formula & space group & case & experimental value & method & remark & result \\
\hline
Eu-Rh compound EuRh$_2$ & Fd$\bar{3}$m & -3.6% biaxial strain parallel to (001) & - & DFT (PBEsol) & - & density of states within about 0.2 eV of the Fermi energy 2.578 states/eV per atom; near-E$_F$ spin polarization 76.06 %; maximum local spin moment 6.605 μB; total energy per atom referenced to zero strain 29.85 meV per atom; average in-plane stress (σ$_{xx}$ + σ$_{yy}$)/2 (tensile > 0) -7.943 GPa \\
BeCd3S4 & I-42m & -1% uniaxial strain along [110] & - & AM05 & - & hole eff. mass (directional harmonic avg.) 0.397 m_e \\
ordered ScSbSe$_{1.5}$Te$_{1.5}$ & Imm2 & - & - & DFT (PBEsol) & - & density of states within about 0.2 eV of the Fermi energy 0.527 states/eV per atom \\
Mo-Fe-Ir compound MoFeIr$_2$ & Pmmm & cell parameters taken from CrFeIr$_2$ & - & SevenNet-0 (machine-learned potential) & - & G$_H$ 93.45 GPa; Hill Young's modulus E$_H$ 257.5 GPa; VRH Poisson's ratio 0.378; longitudinal wave velocity of the polycrystalline aggregate 5.309 km/s; v$_t$ (polycrystal) 2.351 km/s; Debye temperature (elastic) 334.6 K \\
GeSc$_2$S$_2$Te$_2$ & Imm2 & - & - & DFT (r2SCAN) & - & formation energy from the elements -1.17 eV per atom \\
fluorite-type silicon dioxide & Fm$\bar{3}$m & - & SiO2 (cristobalite): refractive index = 1.487 (at 589 nm); SiO2 (α-quartz, P3121): exciton binding energy = 0.6 eV (single crystal, approximate, absorption edge minus first exciton peak) & HSE06+BSE & - & E$_b$^exc of the direct-exciton ground state 0.336 eV; RI at 589 nm (incl. excitons) 1.998 \\
Fe-Co-Pd-Ni compound Fe$_7$Co$_3$PdNi$_3$ & P4mm & applied [001]–[100] shear of +5.4% & - & DFT (PBEsol) & - & total magnetic moment per atom 1.83 μB per atom \\
Ag$_2$ZnSiSe$_2$Te$_2$ & C2 & - & - & DFT (LDA) & - & computed lowest direct band-gap energy E$_{dir}$ 0.201 eV \\
C$_{14}$H$_{24}$Si$_2$ & C2/m & at a pressure of 1.5 GPa & C14H24Si2 (C2/m) at ambient pressure: volume = 10.27 Å³/atom (173 K, diffraction) & HSE06+D3 & - & average volume per atom 8.8 Å³ per atom \\
HfSnPt2S8 & P2/m & -1% biaxial strain in the (001) plane & - & TM & - & computed energy band gap 0.00 eV \\
Mg3BeN2O & P4/mmm & - & - & LAK & - & average volume per atom 10.2 Å³ per atom \\
C$_6$H$_6$BrN & P2$_1$/m & at a pressure of 1.5 GPa & - & DFT (LDA) & - & computed lowest direct band-gap energy E$_{dir}$ 3.571 eV \\
AgCu$_2$PSe$_4$ & P$\bar{4}$2m & cell parameters taken from AgCu$_2$VSe$_4$ & - & optB88-vdW & - & density of states within about 0.2 eV of the Fermi energy 0.969 states/eV per atom \\
HgBe$_3$S$_3$Se & Pmm2 & - & - & PET-OMat-S (machine-learned potential) & - & average volume per atom 17.8 Å³ per atom \\
Ta-W-Ni compound Ta$_5$W$_4$Ni & P4/mmm & - & - & DFT (LDA) & - & density of states within about 0.2 eV of the Fermi energy 0.848 states/eV per atom \\
calcium cobalt aluminum oxide (Ca$_2$CoAlO$_6$) & C2/m & cell parameters taken from Ca$_2$IrAlO$_6$ & - & vdW-DF2 & - & total magnetic moment per atom 0.20 μB per atom \\
Cd2OSe & P4/nmm & - & - & DFT (LDA) & - & density of states within about 0.2 eV of the Fermi energy 0.204 states/eV per atom \\
sodium gadolinium selenide (NaGdSe$_2$) & R$\bar{3}$m & - & - & PET-OMat-S (machine-learned potential) & - & bulk modulus 38 GPa \\
Pd-Cu-Ga compound PdCuGa$_2$ & P4/mmm & - & - & hybrid DFT (HSE06) & - & computed energy band gap 0.00 eV \\
barium silver tin phosphide (Ba$_2$Ag$_4$Sn$_3$P) & P$\bar{4}$m2 & - & - & PET-OMAD-S (machine-learned potential) & - & bulk modulus 60 GPa \\
InB$_4$P$_4$Sb & R3m & - & - & hybrid DFT (HSE06) & - & computed energy band gap 0.00 eV \\
SrHOCl & P63mc & +1.5% biaxial strain in the (11-20) plane & - & DFT (r2SCAN) & - & average volume per atom 18.9 Å³ per atom \\
C$_{14}$H$_{12}$Br$_4$ & P$\bar{1}$ & at a pressure of 0.5 GPa & C14H12Br4 (P-1) at ambient pressure: volume = 12.28 Å³/atom (100 K, diffraction) & rVV10 & - & average volume per atom 11.7 Å³ per atom \\
Nb$_4$ZnC$_2$As & P$\bar{6}$m2 & - & - & MACE-MPA-0 (machine-learned potential) & - & G$_H$ 83.73 GPa; Hill Young's modulus E$_H$ 216.2 GPa; elastic tensor component C$_{11}$ 281.8 GPa; elastic tensor component C$_{12}$ 117.8 GPa; elastic tensor component C$_{13}$ 131.3 GPa; elastic tensor component C$_{33}$ 231.9 GPa \\
Pt-Ni compound Pt$_7$Ni$_5$ & Pmm2 & -1% biaxial strain parallel to (010) & - & DFT (r2SCAN) & doubtful & average volume per atom 13.5 Å³ per atom \\
CsKH2Br4 & I422 & - & - & TPSSh & - & computed lowest direct band-gap energy E$_{dir}$ 5.463 eV \\
Pd-Ni-Pt compound Pd$_8$Ni$_3$Pt & P1 & ε_[100] = -1.6%, uniaxial & - & hybrid DFT (HSE06) & - & computed energy band gap 0.00 eV \\
lanthanum zinc silicide (La$_2$ZnSi) & P4/mmm & - & - & PBEsol+SOC & doubtful & density of states within about 0.2 eV of the Fermi energy 0.560 states/eV per atom \\
Cd3ZnSTe3 & R3m & - & - & DFT (PBEsol) & - & Debye temperature (elastic) 183.6 K \\
Zr6CSb & R-3 & - & - & hybrid DFT (HSE06) & - & average volume per atom 20.9 Å³ per atom \\
CoTeCl & C2/m & - & - & RPA@r2SCAN & - & formation energy from the elements -0.46 eV per atom \\
Np (neptunium) & P4/nmm & - & Np (Pnma): longitudinal speed of sound = 3.34 km/s (polycrystal, 298 K, Ultrasonic pulse overlap), transverse speed of sound = 2 km/s (polycrystal, 298 K, Ultrasonic pulse overlap), Debye temperature = 188 K (determined at low temperature) & DFT (PBEsol) & - & longitudinal wave velocity of the polycrystalline aggregate 3.908 km/s; v$_t$ (polycrystal) 2.101 km/s; Debye temperature (elastic) 268.1 K \\